compound	space group	functional	volume [Å³/atom]	observed
cesium hexafluoroantimonate	R-3, No. 148	DFT (r2SCAN)	18	volume 18.62 Å³/atom (diffraction)
GeLa<sub>2</sub>Ni<sub>4</sub>P<sub>3</sub>	P4mm, No. 99	DFT (r2SCAN)	16	-
AuKSe	Cmcm, No. 63	r²SCAN+rVV10	29	volume 29.27 Å³/atom (diffraction)
Ba<sub>2</sub>BiO<sub>6</sub>Pb	Fm-3m, No. 225	DFT (r2SCAN)	16	-
NaZn3GaO5	P1	DFT (r2SCAN)	12	-
BaBi<sub>2</sub>Pd<sub>2</sub>	P2<sub>1</sub>/m, No. 11	r²SCAN+rVV10	26	-
copper chromium diselenide	R3m, No. 160	hybrid DFT (HSE06)	19	volume 18.89 Å³/atom (diffraction)
hafnium disulfide	R-3m, No. 166	r²SCAN+D4	23	-
KGeIO6	P312	HSE06+D3	14	-
K2Ba2Pt	R3m	r²SCAN+rVV10	55	-
Li<sub>2</sub>S<sub>2</sub>Y	P-3m1, No. 164	r²SCAN+rVV10	17	-
AsIn<sub>3</sub>Se<sub>3</sub>	R3m, No. 160	r²SCAN+rVV10	28	-